Calculated properties

We ran LDA on Rb2VBr5 in I4mm (remark: doubtful: the average over energy may be far from the value at the Fermi level itself, and can even change the other way) and found that its DOS near EF (about ±0.2 eV) is 0.905 states/eV per atom. When MoTa2Se3Te3 in P3m1 is calculated with rev-vdW-DF2, the DOS near EF (about ±0.2 eV) is 0.547 states/eV per atom. When Ru3CoNiAl5 in P4mm is calculated with r2SCAN+rVV10, the DOS near EF (about ±0.2 eV) is 0.508 states/eV per atom. When Au3Pd7 in C2/m is calculated with HISS, the DOS near EF (about ±0.2 eV) is 0.519 states/eV per atom. When AuCu3-type UAl3 (+2.25% uniaxial strain along [001]) is calculated with TM (remark: not the ground state), the DOS near EF (about ±0.2 eV) is 0.969 states/eV per atom, the spin polarization around the Fermi energy is 52.01 %, the largest atomic spin magnetic moment is 2.081 μ_B, the ΔE vs. the undeformed cell is 3.398 meV atom⁻¹ and the stress along the uniaxial loading direction (positive for tension) is 2.802 GPa. We ran LAK on Sc4BiSe3 in Pmmm (+2.4% uniaxial strain along [010]) and found that its DOS near EF (about ±0.2 eV) is 0.568 states/eV per atom. We ran GGA-PBEsol on LaAg2Cd2 in I4/mmm and found that its DOS near EF (about ±0.2 eV) is 0.701 states/eV per atom. When Ta2Se in P4/nmm (-2% biaxial strain in the (001) plane) is calculated with r2SCAN+D3(BJ), the DOS near EF (about ±0.2 eV) is 0.663 states/eV per atom and the average in-plane normal stress (+ tensile, − compressive) is -7.464 GPa. When Ru7Co in P-6m2 is calculated with r2SCAN+rVV10, the DOS near EF (about ±0.2 eV) is 0.840 states/eV per atom, the spin polarization around the Fermi energy is -4.82 % and the largest atomic spin magnetic moment is 1.765 μ_B. We ran SOGGA on HfMoWN3 in Imm2 and found that its DOS near EF (about ±0.2 eV) is 0.548 states/eV per atom. We ran r2SCAN+rVV10 on La2Ag3Au in Pmm2 and found that its DOS near EF (about ±0.2 eV) is 0.787 states/eV per atom. We ran rev-vdW-DF2 on Sb2AuTe4 in P3m1 and found that its DOS near EF (about ±0.2 eV) is 0.514 states/eV per atom. When YAu in Cmcm is calculated with HSE12s, the DOS near EF (about ±0.2 eV) is 0.637 states/eV per atom and the average vF is 4.045 10⁵ m/s. When Fe4Ni3Pt2 in Imm2 is calculated with r²SCAN, the DOS near EF (about ±0.2 eV) is 0.722 states/eV per atom, the spin polarization around the Fermi energy is -61.52 % and the largest atomic spin magnetic moment is 3.181 μ_B. When Ni2CuTe6 in C2/m is calculated with LDA, the DOS near EF (about ±0.2 eV) is 0.581 states/eV per atom. We ran SG4 on Zr3TaSn2 in P-3m1 and found that its DOS near EF (about ±0.2 eV) is 0.637 states/eV per atom. When Cr3C2 in Cmcm is calculated with HLE17, the DOS near EF (about ±0.2 eV) is 0.863 states/eV per atom. When Y5OSe4 in I4/m is calculated with r²SCAN, the DOS near EF (about ±0.2 eV) is 0.519 states/eV per atom. When Ta3Pt4Cu in Pmmm is calculated with TASK, the DOS near EF (about ±0.2 eV) is 0.503 states/eV per atom. We ran GGA-PBEsol on Ni3Cd in I4/mmm and found that its DOS near EF (about ±0.2 eV) is 1.339 states/eV per atom, its average vF is 1.808 10⁵ m/s, its spin polarization around the Fermi energy is -56.19 %, its VRH shear modulus G is 51.52 GPa, its modulus of elasticity (Hill average) is 140.6 GPa and its C11 is 202.4 GPa. We ran WC on A15 V3Pd in Pm-3n and found that its DOS near EF (about ±0.2 eV) is 1.633 states/eV per atom. When TaB2 in R-3m is calculated with WC, the DOS near EF (about ±0.2 eV) is 0.108 states/eV per atom. When VHf2TaSi4 in Pmmm (at 12 GPa) is calculated with r2SCAN+rVV10, the DOS near EF (about ±0.2 eV) is 0.416 states/eV per atom. We ran WC on Sc4SeS4 in C2/m and found that its DOS near EF (about ±0.2 eV) is 0.454 states/eV per atom. When Ga in Im-3m is calculated with WC, the DOS near EF (about ±0.2 eV) is 0.403 states/eV per atom, the average vF is 16.36 10⁵ m/s and the total energy with respect to the Pa-3 structure is -8.11 meV atom⁻¹. We ran optB88-vdW on Fe6AlGe in P-6m2 (no spin) and found that its DOS near EF (about ±0.2 eV) is 2.397 states/eV per atom. We ran SCAN+rVV10 on Fe3Ge in Pm-3m (+2% uniaxial strain along [001], other dimensions held) and found that its DOS near EF (about ±0.2 eV) is 0.419 states/eV per atom, its average vF is 5.040 10⁵ m/s, its spin polarization around the Fermi energy is 10.27 %, its largest atomic spin magnetic moment is 2.661 μ_B, its ΔE vs. the undeformed cell is 4.881 meV atom⁻¹ and its stress along the uniaxial loading direction (positive for tension) is 5.473 GPa. Measurements on unstrained Fe3Ge (Pm-3m) find an ordered moment of 2.2 μB (for Fe, by magnetisation measurements). When 1T-VS2 (at 4.5 GPa) is calculated with r2SCAN+D3(BJ), the DOS near EF (about ±0.2 eV) is 0.677 states/eV per atom and the average vF is 3.425 10⁵ m/s. When Co3CuN in Pm-3m is calculated with WC, the DOS near EF (about ±0.2 eV) is 1.280 states/eV per atom, the spin polarization around the Fermi energy is -70.41 % and the largest atomic spin magnetic moment is 1.310 μ_B. We ran WC on LuNi4Ga2Al in R-3m (-0.5% biaxial strain in the (10-10) plane) and found that its DOS near EF (about ±0.2 eV) is 0.482 states/eV per atom. When TaS2 in P42/mnm is calculated with optB86b-vdW, the DOS near EF (about ±0.2 eV) is 0.469 states/eV per atom. We ran optB88-vdW on La2Pt3Cd3 in Amm2 and found that its DOS near EF (about ±0.2 eV) is 0.572 states/eV per atom.